Crystal & Symmetry & Functional & Result & measured \\
\hline
Sc$_{6}$Co$_{2}$In & Immm, no. 71 & r²SCAN & largest atomic magnetic moment 0.79 Bohr magnetons; μ_0M_s 0.01 T; spin polarization ratio at the Fermi energy (absolute value) 4 %; min(E$_{non}$-FM) − E$_{FM}$ 4 meV per magnetic atom & - \\
CdVO$_{3}$ & Pnma, no. 62 & r2SCAN+U & largest atomic magnetic moment 0.73 Bohr magnetons; μ_0M_s 0.17 T; min(E$_{non}$-FM) − E$_{FM}$ 1 meV per magnetic atom & net moment = 0.2 μB/atom (roughly, at 2 K, by SQUID magnetometry, on a polycrystal) \\
Co$_{3}$Pt & I4/mmm, no. 139 & r²SCAN & largest atomic magnetic moment 2.10 Bohr magnetons; μ_0M_s 1.50 T; spin polarization ratio at the Fermi energy (absolute value) 69 %; min(E$_{non}$-FM) − E$_{FM}$ 60 meV per magnetic atom & Co3Pt (phase not stated): saturation magnetisation = 1.382 T (chemically ordered) \\
tetragonal Rh$_{2}$MnSb & - & r²SCAN & largest atomic magnetic moment 3.97 Bohr magnetons; μ_0M_s 0.85 T; spin polarization ratio at the Fermi energy (absolute value) 5 %; min(E$_{non}$-FM) − E$_{FM}$ 16 meV per magnetic atom & - \\